Calculated properties

IrMoO5 (0 1 0) (space group Amm2, no. 38), 3.9 Å film | PBE | density of states within about 0.2 eV of the Fermi level 0.250 states/eV per atom
HfTaC2 (1 1 0) (space group P4/mmm, no. 123), 6.8 Å film | LDA | density of states within about 0.2 eV of the Fermi level 0.266 states/eV per atom
hcp Co (space group P63/mmc) | PBE | density of states within about 0.2 eV of the Fermi level 0.811 states/eV per atom | mean Fermi velocity 3.885 10⁵ m/s | spin polarisation near the Fermi level -63.27 % | largest spin moment on one atom 1.683 μB; vs lab value: ordered moment = 1.71 μB (powder, for Co)
TaWN2 (11-20) (space group P-6m2, no. 187), 8.7 Å film | PBE | density of states within about 0.2 eV of the Fermi level 0.347 states/eV per atom
LaPd2As2 (1 0 0) (space group I4/mmm, no. 139), 12.7 Å film | LDA | density of states within about 0.2 eV of the Fermi level 0.391 states/eV per atom
MoReS4 (space group Pm, no. 6) | LDA | density of states within about 0.2 eV of the Fermi level 0.467 states/eV per atom
AuAlSn2 (space group P-3m1, no. 164) | PBE | density of states within about 0.2 eV of the Fermi level 0.384 states/eV per atom
CuZnSe2 (space group R3m, no. 160) | PBEsol | density of states within about 0.2 eV of the Fermi level 0.476 states/eV per atom | mean Fermi velocity 4.589 10⁵ m/s
AuCu3Sn4 (0 1 0) (space group C2/m, no. 12), 8.4 Å film | RPBE | density of states within about 0.2 eV of the Fermi level 0.433 states/eV per atom
TiNbO4 (0 1 0) (space group Cmmm, no. 65), 6.7 Å film | r2SCAN | density of states within about 0.2 eV of the Fermi level 0.675 states/eV per atom
zirconium ditelluride (space group P-3m1, no. 164), two-dimensional structure, 1 layer | PBE+D3(BJ) | density of states within about 0.2 eV of the Fermi level 0.335 states/eV per atom
Ni2CuSn (1 0 0) (space group Ama2, no. 40), 4.2 Å film | PBEsol (remark: doubtful) | density of states within about 0.2 eV of the Fermi level 0.622 states/eV per atom
Ru, (111) film, about 11 Å thick, with Ir for the outermost Ru | PBE | density of states within about 0.2 eV of the Fermi level 1.147 states/eV per atom
TiMoN (space group Imma) | LDA | density of states within about 0.2 eV of the Fermi level 0.610 states/eV per atom
PtPdTe4 (0 1 0) (space group C2/m, no. 12), 4.0 Å film | LDA (remark: doubtful) | density of states within about 0.2 eV of the Fermi level 0.571 states/eV per atom
WC-type molybdenum phosphide (11-20), 11.3 Å film | LDA | density of states within about 0.2 eV of the Fermi level 0.755 states/eV per atom
HfTiSi4 (space group Amm2), (010) surface, 7.2 Å film | PBE | density of states within about 0.2 eV of the Fermi level 0.718 states/eV per atom
PdNiSi2 (1 1 0) (space group Pmm2, no. 25), 6.8 Å film | PBEsol | density of states within about 0.2 eV of the Fermi level 0.327 states/eV per atom
TiNbSi4 (space group Pmma), (100) surface, 3.6 Å film | PBEsol | density of states within about 0.2 eV of the Fermi level 0.712 states/eV per atom
TaMo (1 0 0) (space group Cmmm, no. 65), 6.4 Å film | PBEsol | density of states within about 0.2 eV of the Fermi level 1.753 states/eV per atom
InGaBi2 (space group R-3m), (11-20) surface, 4.3 Å film | r2SCAN (remark: doubtful) | density of states within about 0.2 eV of the Fermi level 0.389 states/eV per atom
WGeSi (1 1 0) (space group I4mm, no. 107), 6.9 Å film | PBE | density of states within about 0.2 eV of the Fermi level 0.641 states/eV per atom
AlB2-type yttrium disilicide (11-20), 10.2 Å film | r2SCAN | density of states within about 0.2 eV of the Fermi level 0.352 states/eV per atom
SrPb (0 1 0) (space group Cmcm, no. 63), 6.1 Å film | PBE | density of states within about 0.2 eV of the Fermi level 0.430 states/eV per atom
PdNi (space group R-3m) | PBEsol | density of states within about 0.2 eV of the Fermi level 1.542 states/eV per atom | mean Fermi velocity 3.009 10⁵ m/s | spin polarisation near the Fermi level -75.27 % | largest spin moment on one atom 0.798 μB
ZrTi2 (10-10) (space group P6/mmm, no. 191), 8.1 Å film | PBEsol | density of states within about 0.2 eV of the Fermi level 1.728 states/eV per atom
WTiO4 (space group I-4m2, no. 119) | PBEsol | density of states within about 0.2 eV of the Fermi level 0.304 states/eV per atom
Ni2GeSi (space group P2_1/m, no. 11) | PBEsol | density of states within about 0.2 eV of the Fermi level 0.316 states/eV per atom
PdHfO3 (space group R-3, no. 148) | PBEsol (remark: doubtful: the cell's symmetry or starting geometry may have kept it from a lower structure) | density of states within about 0.2 eV of the Fermi level 1.039 states/eV per atom
BaPtZnGa (11-20) (space group R3m, no. 160), 4.4 Å film | LDA | density of states within about 0.2 eV of the Fermi level 0.686 states/eV per atom
tetragonal titanium hydride (1 0 1), 5.0 Å film | PBE | density of states within about 0.2 eV of the Fermi level 0.670 states/eV per atom
IrPdGe (space group P4/nmm), (100) surface, 9.6 Å film | RPBE | density of states within about 0.2 eV of the Fermi level 0.591 states/eV per atom